{"compound": "L12 CrPd3", "system": "+1.6% (001) biaxial strain, out-of-plane dimension fixed", "method": "PBEsol", "calculated band gap [eV]": 0.00}
{"compound": "β-gallium(III) selenide", "space_group": "Cc", "system": "+1% axial strain in the [010] direction", "observed": "unstrained Ga2Se3 (β, Cc): band gap = 1.98 eV (300 K, indirect, optical absorption)", "method": "WC", "calculated band gap [eV]": 1.06}
{"compound": "rock-salt zinc selenide", "observed": "ZnSe (F-43m): band gap = 2.7 eV (bulk)", "method": "rSCAN", "calculated band gap [eV]": 0.00}
{"compound": "carbon disulfide", "space_group": "Cmce", "system": "at 1.5 GPa", "method": "HSE06+D3", "calculated band gap [eV]": 3.73}
{"compound": "Cd2InVAs4", "space_group": "I-4", "system": "+1.5% (001) biaxial strain, out-of-plane dimension fixed", "method": "HSE03", "remark": "doubtful: the k-points may have missed a band edge, or a crossing of bands", "calculated band gap [eV]": 0.43}
{"compound": "BaBiSeS", "space_group": "R3m", "method": "r2SCAN", "calculated band gap [eV]": 0.00}
{"compound": "YRhH6", "space_group": "R-3m", "method": "PBEsol", "calculated band gap [eV]": 0.88}
{"compound": "ordered Cu2Si0.5Ge0.5S3", "space_group": "P1", "method": "HSE06", "calculated band gap [eV]": 1.63}
{"compound": "Li4IrAuIn2", "space_group": "P-6m2", "method": "HSE06", "calculated band gap [eV]": 0.00}
{"compound": "HfAuGeSi", "space_group": "P4/nmm", "system": "lattice parameters set to HfCuGeSi values", "method": "r2SCAN+rVV10", "calculated band gap [eV]": 0.00}
{"compound": "Hf4C2AsSe", "space_group": "P-6m2", "system": "-2.25% (0001) biaxial strain, out-of-plane dimension fixed", "method": "LDA", "calculated band gap [eV]": 0.00}
{"compound": "Sc4Ir3", "space_group": "R-3m", "system": "+1% axial strain in the [11-20] direction", "method": "AM05", "calculated band gap [eV]": 0.00}
{"compound": "CsHI2", "space_group": "I4/mcm", "system": "-1.5% axial strain in the [100] direction", "method": "r2SCAN+SOC", "calculated band gap [eV]": 3.87}
{"compound": "Pb5Se5Te", "space_group": "C2/m", "method": "HSE06", "calculated band gap [eV]": 0.00}
{"compound": "Mg2Si", "space_group": "Fm-3m", "system": "+2.4% uniaxial strain along [111], other dimensions held", "observed": "unstrained Mg2Si (cubic, Fm-3m): band gap = 0.77 eV", "method": "GW (G₀W₀@PBE)", "calculated band gap [eV]": 0.54}
{"compound": "Sr3ZrTi2O9", "space_group": "Cmmm", "system": "at 6 GPa", "method": "WC", "calculated band gap [eV]": 2.15}
{"compound": "PbP", "space_group": "P-3m1", "method": "HSE06+D3(BJ)", "calculated band gap [eV]": 0.00}
{"compound": "cotunnite hafnium oxide", "space_group": "Pnma", "system": "+2% axial strain in the [010] direction", "observed": "unstrained HfO2 (monoclinic, P21/c): band gap = 5.8 eV", "method": "SCAN", "calculated band gap [eV]": 4.10}
{"compound": "Al7P2As3Bi2", "space_group": "R3m", "system": "+0.8% biaxial strain parallel to (0001)", "method": "HSE06", "calculated band gap [eV]": 0.40}
{"compound": "NbPtSSe3", "space_group": "P3m1", "method": "LDA", "calculated band gap [eV]": 0.00}
{"compound": "Th3P4-type hafnium(IV) nitride", "system": "+1.2% axial strain in the [111] direction", "observed": "unstrained Hf3N4 (I-43d): band gap = 2.05 eV (soft X-ray absorption and emission spectroscopy)", "method": "LDA", "calculated band gap [eV]": 0.90}
{"compound": "C2N4O4Te3", "space_group": "C2/c", "system": "+1.2% axial strain in the [010] direction", "method": "LDA", "calculated band gap [eV]": 0.77}
{"compound": "U2Ni3Al", "space_group": "P6_3/mmc", "system": "+2.4% axial strain in the [11-20] direction", "method": "v2-sregTM", "calculated band gap [eV]": 0.00}
{"compound": "V3W2C2N3", "space_group": "R3m", "method": "PBEsol+DMFT", "calculated band gap [eV]": 0.00}